First-principles data

We ran BEEF-vdW on FeNiAs (iron nickel arsenide) (space group P6̄2m, #189) (remark: not the ground state) and found that its density of states within about 0.2 eV of the Fermi level is 0.934 states/eV per atom, its spin polarisation near the Fermi level is -41.50 % and its largest spin moment on one atom is 2.307 μB.

When W₂S₃Se (space group R3m, #160) (R3m site ordering, fraction of unlike pairs = 20%) is calculated with rVV10, the calculated smallest direct gap is 0.948 eV.

We ran GGA-PBEsol on Na₂Al₂As₃ (sodium aluminum arsenide) (space group P2₁/c, #14) (-2.4% equibiaxial strain in (010)) (remark: without LO-TO splitting) and found that its top optical phonon is 385 cm-1.

We ran HSE on cadmium sulfide (space group R3m, #160) (uniaxial strain ε = -1.5% along [11̄00]) and found that its calculated smallest direct gap is 2.166 eV, its energy relative to the unstrained cell is 1.088 meV/atom and its uniaxial stress, positive in tension is -0.982 GPa. As measured, unstrained CdS (hexagonal, P63mc) has a band gap of 2.53 eV.

When CBrN (space group Pmmn) (at 1.5 GPa) is calculated with PBEsol+D3(BJ) (remark: doubtful), the hole mass (harmonic mean over directions) is 1.293 m_e.

When Pb₂ZrSnO₆ (lead zirconium tin oxide) (space group P4/mmm, #123) is calculated with DD-PBE0, the calculated band gap is 3.52 eV.

We ran r2SCAN+D4 on C₂H₁₂N₁₂O₄ (space group C2/c, #15) (P = 2 GPa) and found that its volume is 8.4 Å³/atom. When C2H12N12O4 (C2/c) at ambient pressure is measured, the volume is 9.21 Å³/atom (173 K, diffraction).

We ran HSE on K2PbTa2O7 (space group I4/mmm) and found that its calculated band gap is 3.43 eV.